DFT results

[PBE0] zincblende BeS: cell length a = 4.855 Å; vs expt.: a = 4.85 Å (zincblende, 298 K)
[LAK] Fe₂BP₃O₁₂ in P6₃/m (remark: in its own antiferromagnetic order): magnetic moment = 0.00 μ_B/atom
[GGA-PBE] MnP-type CoP: average volume per atom = 11.5 Å³ per atom; vs expt.: volume 11.66 Å³/atom (diffraction)
[SCAN] InCuTe₂ in I-42d: calculated direct band gap = 0.22 eV; vs expt.: band gap 0.95 eV
[PBEsol, at 300 K with vibrations, on the crystal relaxed again in that] SnTi₂C MAX phase: average volume per atom = 14.7 Å³ per atom
[GGA-PBEsol] Pb₂V₂O₁₁Se₂ in P-1: cell length a = 6.817 Å, unit-cell parameter b = 7.156 Å, cell length c = 9.804 Å, interaxial angle alpha = 96.83 degrees, interaxial angle β = 93.20 degrees
[HSE06, corrected for spin-orbit coupling] skutterudite Os₄LaSb₁₂: ΔE_f = -0.30 eV atom⁻¹
[BEEF-vdW] alpha-MoSi₂ in I4/mmm: incompressibility = 207 GPa; vs expt.: bulk modulus 210 GPa
[r²SCAN+rVV10] PtS in P4₂/mmc: cell length a = 3.474 Å, cell length c = 6.117 Å; vs expt.: a = 3.47, c = 6.1 Å (cooperite)
[vdW-DF-cx] Sn₇Ru₃ in Im-3m: cell length a = 9.361 Å; vs expt.: a = 9.353 Å (293 K, diffraction)
[RPBE] wurtzite ZnS: shear modulus of a randomly oriented polycrystal = 31.5 GPa, Young's modulus (isotropic average) = 80.7 GPa, ν_iso = 0.282, C11 = 106 GPa, C12 = 44.5 GPa, C13 = 32.8 GPa; vs expt.: shear modulus 33.3 GPa (single crystal), Young's modulus 87.3 GPa (single crystal), Poisson's ratio 0.31 (single crystal), C11 131.2 GPa, C12 59 GPa (single crystal, ultrasonic), C13 50.9 GPa
[optB88-vdW] orthorhombic HfPbO₃ in Pbam: C33 = 258 GPa, C44 = 73.2 GPa, C66 = 84.0 GPa